rhombohedral Sr4Ni2V2O11 [R32, rhombohedral]; r2SCAN; enthalpy of formation -2.66 eV atom⁻¹
hexagonal La3ZrAs5 [P6_3/mcm, hexagonal]; PBE; ρ 6.73 g cm⁻³; formation energy with respect to competing phases 39 meV per atom; cohesive energy 5.04 eV atom⁻¹; density of states at the Fermi level 0.27 per eV per atom
rhombohedral TaRe2B6 [R-3m, rhombohedral]; r2SCAN; elastic shear modulus 265.1 GPa; Young's modulus E 627 GPa
rhombohedral Mn2(CN2)N [R-3m, rhombohedral]; r2SCAN; elastic shear modulus 45 GPa; Young's modulus E 121 GPa
triclinic MoTe4Br [P-1, triclinic]; HSE06; theoretical electronic band gap 1.25 eV
orthorhombic Sr2HgF6 [Immm, orthorhombic]; G0W0 with spin-orbit coupling; theoretical electronic band gap 6.19 eV
Sr3LaMnCrO8 [Amm2]; r2SCAN+U; ρ 5.79 g cm⁻³; formation energy with respect to competing phases -14 meV per atom
orthorhombic Na4FeO3 [Cmc2_1, orthorhombic]; r2SCAN; atomic volume 15.9 Å^3/atom; vs measured: Na4FeO3 (Cc): volume 14.99 Å³/atom (diffraction)
cubic Laves phase cerium dialuminide; r2SCAN; enthalpy of formation -0.52 eV atom⁻¹; vs measured: formation enthalpy -150 kJ/mol (give or take 0.021, at 300 K, by direct isoperibol calorimetry)
monoclinic TlBiO2 [P2/c, monoclinic]; r2SCAN+rVV10; bulk elastic modulus 29 GPa
2H-tungsten sulfoselenide; r2SCAN; enthalpy of formation -0.75 eV atom⁻¹
rhombohedral LiRuO3 [R3c, rhombohedral]; r2SCAN linear response, mean field; Néel temperature in the mean-field approximation (linear response) 573 K
hexagonal TiPtGa [P6_3/mmc, hexagonal]; r2SCAN; ρ 11.16 g cm⁻³; formation energy with respect to competing phases 13 meV per atom; cohesive energy 5.30 eV atom⁻¹; density of states at the Fermi level 0.34 per eV per atom
trigonal RaFeO3 [P-3m1, trigonal]; r2SCAN+U; atomic volume 14.9 Å^3/atom
(PH3Cl2)(ICl) [P-1]; r2SCAN+D4; magnetic moment 0.00 μB/atom
orthorhombic TbCuBe [Imma, orthorhombic]; r2SCAN (remark: 4f moments left out); magnetic moment 0.00 μB/atom
rhombohedral KPd2F6 [R-3, rhombohedral]; HSE06; magnetic moment 0.00 μB/atom
monoclinic RbBaNiO3 [P2_1/m, monoclinic]; r2SCAN+U; atomic volume 18.8 Å^3/atom
Li3LuBi2 [I-42d]; r2SCAN; magnetic moment 0.00 μB/atom
tetragonal MnOF [I-42d, tetragonal]; r2SCAN+U; ρ 4.62 g cm⁻³; formation energy with respect to competing phases 6 meV per atom
RaCu2SnTe4 [I222]; HSE06; theoretical electronic band gap 0.74 eV
orthorhombic SiH2Cl2 [Cmc2_1, orthorhombic]; r2SCAN+D4; ρ 1.51 g cm⁻³; formation energy with respect to competing phases 8 meV per atom
monoclinic Rb2Mn3SnAs4 [Cm, monoclinic], transition: Néel; PBE force theorem; force-theorem Weiss temperature -1565 K
NiSO4 [Cmcm]; r2SCAN; magnetic moment 0.00 μB/atom